* orthorhombic Hg3SeTe2 [Imm2]: TPSS formation energy -0.1 eV per atom
* hexagonal MoReS4 [P-6m2]: GGA-PBEsol (remark: doubtful: it includes the strain energy of another functional's geometry) formation energy -0.7 eV per atom
* cubic TiPd5 [F-43m]: GGA-PBE formation energy -0.2 eV per atom
* orthorhombic Hf3ZrN4 [Imm2]: PET-OMat-S (machine-learned potential) formation energy -1.8 eV per atom
* tetragonal Sc2PCl3 [P4/mmm]: GGA-PBE formation energy -1.6 eV per atom
* tetragonal CdMnO3 [I4/mcm]: GGA-PBEsol formation energy -1.4 eV per atom
* orthorhombic SrAu2ZrSe4 [Imm2]: MS2 (remark: doubtful: it includes the strain energy of another functional's geometry) formation energy -0.8 eV per atom
* Nb3S4Se2, free-standing 2D crystal: GGA-PBE formation energy -1.0 eV per atom
* hexagonal SnSe [P6_3/mmc]: RPBE (remark: doubtful: it includes the strain energy of another functional's geometry) formation energy -0.3 eV per atom [lab value: SnSe (Pnma): formation enthalpy -94.1 kJ/mol (298 K)]
* tetragonal MgTiO3 [P4mm]: SevenNet-l3i5+D3(BJ) (machine-learned potential) formation energy -2.8 eV per atom [lab value: MgTiO3 (R-3): formation enthalpy -1572 kJ/mol (powder, 298 K, quoted from thermochemical tables)]
* orthorhombic VHf2NbO8 [Cmm2]: DFT-LDA formation energy -3.4 eV per atom
* rhombohedral Ta3Ru8Al [R3m]: GGA-PBEsol formation energy 0.0 eV per atom